Ru2ZrSn (space group Fm-3m); r2SCAN+rVV10; volume per atom: 16 Å^3/atom
monoclinic La2Ti2O7 (lanthanum dititanate) (space group P21, no. 4); r2SCANh; ΔE_f: -3.7 eV per atom
AgCl2 (space group I41/amd); r2SCAN; lowest principal plasma energy: 0.91 eV; median-to-maximum ratio of the plasma frequencies along the three principal axes: 1; total solar absorptance of a smooth, flat surface: 43 %; visible light transmission (VLT) at 10 nm film thickness: 69 %; −Re(ε)/Im(ε) at a wavelength of 633 nm: 0.50; 633 nm reflectivity: 59 %
rhombohedral ZnNi17O18(SeO3)2 (space group R-3m, no. 166); r2SCAN+U (remark: the magnetic order is undecided); maximum on-site magnetic moment: 1.67 μB; saturation magnetization: 0.15 T; E(lowest non-FM order) − E(FM): -85 meV per magnetic atom
monoclinic Fe2Ga3N5 (space group C2, no. 5); r2SCAN; ΔE_f: -0.4 eV per atom
monoclinic CuHfO3 (space group P21/c, no. 14); r2SCAN+U; ΔE_f: -2.5 eV per atom
cubic potassium bismuthide; r2SCAN+rVV10; r²SCAN fraction of the positive part of CTE(300 K) compensated by modes with γ_i < 0: 0.00 %; adiabatic barocaloric coefficient dT/dp at 300 K from r2SCAN with van der Waals corrections: 38.8 K/GPa
orthorhombic Cs5GeSbAs2 (space group Pnma, no. 62), temperature: 300; Boltzmann equation in r2SCAN; average lattice thermal conductivity at 300 K from the Boltzmann transport equation with r2SCAN: 0.27 W/(m K); lattice thermal conductivity along the least conductive direction at 300 K (BTE, r2SCAN): 0.22 W/(m K); ratio of κ_L in the most conductive direction to that in the least conductive at 300 K (Boltzmann transport, r²SCAN): 1.41; mean phonon Γ/ω (r2SCAN, 300 K): 5.7 %; relative coherence contribution to the lattice thermal conductivity at 300 K (r2SCAN): 45 %
orthorhombic MnGeO4 (space group Cmmm, no. 65), pair: Ge Mn; a learned potential, in random cells that it relaxed and DFT didn't; chemical ordering energy from an ML potential on its own optimized structures, without DFT reoptimization: 1 meV per atom
tetragonal Cd4SiAs4(101) (space group I41/amd, no. 141); r2SCAN+rVV10; surface formation energy: 0.4 J/m^2
rhombohedral Zr3WC4 (space group R-3m, no. 166); r2SCAN; ΔE_f: -0.7 eV per atom
YPb3 (space group Pm-3m), spin-orbit: if heavy; Eliashberg theory (on r2SCAN's linear response, with PBEsol's spin-orbit correction); superconducting T_c within the isotropic approximation to Eliashberg theory: 5.9 K; T_c (anisotropic Eliashberg, r2SCAN, any SOC correction included): 6.0 K; electron-phonon coupling constant λ: 1.24; α²F-weighted log-average phonon energy from r2SCAN, including any correction for SOC: 6.0 meV; linear specific heat coefficient γ_el (r2SCAN, incl. any SOC correction): 15.05 mJ/(mol K²); defect-free London length λ_L calculated with r2SCAN, including the spin-orbit correction if any: 56 nm [measured: superconducting temperature = 4.72 K (L1_2)]
hexagonal PbY4Si3O13(11-20) (space group P63, no. 173); r2SCAN; surface formation energy: 1.5 J/m^2
chalcopyrite beryllium silicon nitride; r2SCAN; volume per atom: 8 Å^3/atom [measured: BeSiN2 (Pna21): volume = 8.36 Å³/atom (diffraction)]
Zn3BeS4 (space group R3m); r2SCANh; computed direct gap E_g^dir: 3.84 eV; ρ: 3.78 g/cm^3; energy above the convex hull of competing phases: 39 meV per atom
cubic NiGaSi (space group F-43m, no. 216), spin-orbit: if heavy; r2SCAN; line resistivity at 8 nm linewidth and 300 K (square cross-section, r2SCAN with any spin-orbit coupling correction): 16.2 micro-ohm cm
LiCoO2 (space group Fd-3m); G0W0@r2SCAN; minimum direct gap from r²SCAN-based G₀W₀: 2.93 eV; offset of the smallest direct gap above the band gap in G0W0 starting from r2SCAN: 0.00 eV
monoclinic Mg2Ge5N8 (space group P21/m, no. 11); r2SCAN; ρ: 4.89 g/cm^3; energy above the convex hull of competing phases: 84 meV per atom; cohesive energy: 4.46 eV per atom
hexagonal Ta5As4Se (space group P-6m2, no. 187); r2SCAN; modulus of elasticity in shear: 112 GPa; E: 278 GPa
triclinic CaCd3Ti2Sn2O12 (space group P1, no. 1); HSEsol; magnetic moment per atom: 0.0 Bohr magnetons per atom
hexagonal Si2S (space group P63/mmc, no. 194); r2SCAN+D4; ΔE_f: 0.0 eV per atom
cubic Lu3Pd8Sb4 (space group Fm-3m, no. 225); r2SCAN, from the Fermi surface; average plasma frequency: 2.64 eV
tetragonal CaGeN2 (space group I-42d, no. 122); HSE06; computed direct gap E_g^dir: 4.03 eV
tetragonal NH4In8(PH4)I10 (space group P-4, no. 81); a fit to the RPA's screening (on r2SCAN's bands); screening parameter μ: 1.13 Å⁻¹